DFT-PBE run on NaCl-type hafnium carbide finished: near-Fermi-level density of states (DOS, window half-width ≈ 0.4 eV) = 0.144 states/eV per atom
PET-OMAD-S (machine-learned potential) run on gamma''-NbNi3 [I4/mmm] finished: VRH shear modulus G = 98.61 GPa, E_Hill = 256.0 GPa, elastic stiffness constant C11 = 305.6 GPa, elastic stiffness constant C12 = 176.5 GPa, elastic stiffness constant C13 = 155.6 GPa, elastic stiffness constant C33 = 315.8 GPa
DFT-r2SCAN run on YAu [Pm-3m], cell parameters taken from YRh finished: near-Fermi-level density of states (DOS, window half-width ≈ 0.2 eV) = 0.525 states/eV per atom, Fermi velocity averaged over the Fermi surface = 6.919 10⁵ m/s, polarization-averaged intraband plasma energy = 6.044 eV, ⟨ρλ⟩ (orientational average) = 10.46 10⁻¹⁶ Ω m²
PET-OMAD-S (machine-learned potential) run on CaYGeH [P-6m2] finished: ΔHf = -0.53 eV per atom
DFT-PBEsol run on h-ScN [P63/mmc] finished: cell volume per atom = 13.2 Å^3/atom [experimental value: ScN (Fm-3m): volume 10.94 Å³/atom (diffraction)]
DFT-PBEsol run on calcium sulfide [Fm-3m], cell parameters taken from SrS finished: theoretical Eg^dir = 3.147 eV [experimental value: unstrained CaS (Fm-3m): smallest direct gap 5.3 eV]
DFT-PBEsol run on AuAg2Cd [P-3m1], on the lattice of AuAg2In finished: resistivity ρ at 300 K = 5.7 micro-ohm cm
DFT-PBEsol run on diyttrium carbide [R-3m], +3% strain along [0001], no Poisson relaxation finished: near-Fermi-level density of states (DOS, window half-width ≈ 0.2 eV) = 0.916 states/eV per atom, Fermi velocity averaged over the Fermi surface = 2.408 10⁵ m/s, polarization-averaged intraband plasma energy = 2.676 eV, ωp (basal plane) = 3.060 eV, intraband plasma energy for polarisation parallel to the c axis = 1.663 eV, ⟨ρλ⟩ (orientational average) = 17.89 10⁻¹⁶ Ω m²
DFT-r2SCAN run on Ta [Im-3m], +1.5% biaxial strain in the (001) plane, other dimensions held finished: near-Fermi-level density of states (DOS, window half-width ≈ 0.2 eV) = 1.294 states/eV per atom, Fermi velocity averaged over the Fermi surface = 5.963 10⁵ m/s, polarization-averaged intraband plasma energy = 8.555 eV, ωp (basal plane) = 8.486 eV, intraband plasma energy for polarisation parallel to the c axis = 8.690 eV, ⟨ρλ⟩ (orientational average) = 4.476 10⁻¹⁶ Ω m² [experimental value: unstrained Ta (Im-3m): plasma energy 6.2 eV, plasma energy 7.2 eV (295 K, Drude fit)]
PET-OMAD-S (machine-learned potential) run on SrTl [Pm-3m] finished: B0 = 27 GPa
DFT-PBEsol run on LaMgBN [P4/nmm] finished: near-Fermi-level density of states (DOS, window half-width ≈ 0.2 eV) = 0.342 states/eV per atom, VRH shear modulus G = 56.65 GPa, E_Hill = 142.7 GPa, elastic stiffness constant C11 = 141.9 GPa, elastic stiffness constant C12 = 97.32 GPa, elastic stiffness constant C13 = 39.75 GPa
Stillinger-Weber (force field) run on Hg3STe2 [I-4m2] finished: B0 = 49 GPa
DFT-r2SCAN run on B2 MgY [Pm-3m] finished: resistivity ρ at 300 K = 31.5 micro-ohm cm
WC run on cuprite cuprous oxide, -1% biaxial strain parallel to (001) finished: cell volume per atom = 12.7 Å^3/atom [experimental value: unstrained Cu2O (Pn-3m): volume 12.96 Å³/atom (diffraction)]
PET-MAD-S 1.6 (machine-learned potential) run on antifluorite sodium sulfide, pressure: 2 GPa finished: cell volume per atom = 21.6 Å^3/atom [experimental value: Na2S (Fm-3m) at ambient pressure: volume 23.39 Å³/atom (diffraction)]
DFT (LDA) run on zinc-blende SnGe, ε_biax = +1.6% in the (001) plane, all other strains zero finished: near-Fermi-level density of states (DOS, window half-width ≈ 0.2 eV) = 0.076 states/eV per atom
GFN1-xTB (tight binding) run on PtS [P42/mmc], -2% biaxial strain in the (001) plane (remark: doubtful: it relaxed to a cell whose proportions differ from the given one's by over 8%) finished: cell volume per atom = 18.3 Å^3/atom [experimental value: unstrained PtS (P42/mmc): volume 18.36 Å³/atom (diffraction)]
DFT-PBEsol run on WHfN2 [P-6m2] finished: ΔHf = -1.05 eV per atom
PET-OMAD-S (machine-learned potential) run on MgZnO2 [R-3m], +1.6% uniaxial strain along [1-100] finished: lowest zone-center optical phonon frequency (negative if imaginary) = 153.0 cm⁻¹
SCAN run on YScAl2N4 [P4mm] (remark: doubtful: it includes the strain energy of another functional's geometry) finished: ΔHf = -1.54 eV per atom
PET-OMAD-S (machine-learned potential) run on KInSe2 [I4/mcm] finished: VRH shear modulus G = 12.48 GPa, E_Hill = 31.42 GPa, elastic stiffness constant C11 = 37.19 GPa, elastic stiffness constant C12 = 10.35 GPa, elastic stiffness constant C13 = 8.95 GPa, elastic stiffness constant C33 = 71.69 GPa
LDA+U run on MgZnSe2 [P63mc] finished: theoretical Eg^dir = 1.654 eV
r2SCAN+rVV10 run on rock-salt potassium hydride finished: cell volume per atom = 22.1 Å^3/atom [experimental value: volume 23.15 Å³/atom (diffraction)]
PBEsol+D3(BJ) run on InAl2As3 [P3m1] finished: theoretical Eg^dir = 0.797 eV
revTPSS run on B2 LaCd, pressure: 2 GPa finished: cell volume per atom = 28.0 Å^3/atom [experimental value: LaCd (Pm-3m) at ambient pressure: volume 29.66 Å³/atom (diffraction)]
DFT-PBE run on AuCuGe2 [P-3m1], cell parameters taken from AuCuSn2 finished: theoretical band gap = 0.00 eV
DFT-PBEsol run on Cd3SnS4 [P4/mmm] finished: B0 = 76 GPa
DFT-PBEsol run on Li2IBr [P4/mmm] (remark: doubtful: the cell and its end members may not have kept one structure) finished: LiBr–LiI mixing energy (Fm-3m endmembers as reference) = 26.30 meV per atom
rSCAN run on cubic indium phosphide [F-43m], pressure: 4 GPa finished: hole effective mass mh* harmonically averaged over directions = 0.189 m0 [experimental value: InP (F-43m) at ambient pressure: hole mass 0.56 m_e (300 K)]
DFT (LDA) run on GeSi7 [P-4m2] finished: theoretical band gap = 0.39 eV
DFT (LDA) run on ZrSiC2 [P3m1] finished: ΔHf = -0.01 eV per atom
DFT-PBE run on rock-salt zirconium carbide [Fm-3m], pressure: 8 GPa finished: near-Fermi-level density of states (DOS, window half-width ≈ 0.2 eV) = 0.151 states/eV per atom, Fermi velocity averaged over the Fermi surface = 5.625 10⁵ m/s